Computed values

With r²SCAN+D4, we obtain for Zr2Te3 (R3m) a volume of 28.6 A^3/atom.
With DFT-HSE06, we obtain for trigonal ZnSb₂O₆ (P3̄1m, trigonal) a volume of 11.7 A^3/atom. Experiment gives ZnSb2O6 (P42/mnm) a volume of 11.19 Å³/atom (diffraction).
Calculations on orthorhombic YCoC₂ (yttrium cobalt carbide) (Amm2, orthorhombic) with DFT-r2SCAN yield a volume of 11.9 A^3/atom.
With DFT-r2SCAN, we obtain for cubic FeH (iron hydride) (F4̄3m, cubic) a volume of 7.5 A^3/atom.